Calculated properties

formula, symmetry, case, theory, remark, vacuum work function [eV], measured
orthorhombic FeB4, -, "(010)-oriented surface, 5.3 Å thin film", r2SCAN, doubtful, 5.71, -
YB4, "P4/mbm, No. 127", "(100)-oriented surface, 3.5 Å thin film", PBE, -, 3.48, "YB4 (phase not stated): work function 3.45 eV (1890 K, effective work function, approximate, thermionic emission)"
ordered MgFeClI2.5Br0.5, -, 2D slab, PBEsol, -, 5.00, -
Ge2Sb4S3Te5, Pm, "sheet, 2 layers", PW91, doubtful, 5.34, -
ordered Hf0.5Ti0.5N, "P-3m1, No. 164", "(10-10)-oriented surface, 5.3 Å thin film", PBE, -, 3.93, -
CuAuSn, "I4/mmm, No. 139", "(001)-oriented surface, 6.4 Å thin film", LDA, -, 4.61, -
TiIrO4, "Cmmm, No. 65", "(100)-oriented surface, 12.7 Å thin film", r2SCAN+D3(BJ)-ATM, -, 5.99, -
Li, -, "thin (110)-oriented layer, ≈10 Å thick, Li → Pb substitution at the outermost Li sites", r2SCAN, -, 4.14, -
Co2NiSi6, I4/mmm, "(100) surface, 5.7 Å film", PBE, -, 4.86, -
NiAg, "P-6m2, No. 187", "(11-20)-oriented surface, 6.8 Å thin film", PBE, -, 4.33, -
PbBi, "P4/mmm, No. 123", "(110)-oriented surface, 9.8 Å thin film", PBEsol, -, 3.78, -
2H graphite (C), -, "2D slab, number of layers: 2", vdW-DF-cx, -, 4.39, "C (graphene, P63/mmc): work function 4.6 eV (monolayer)"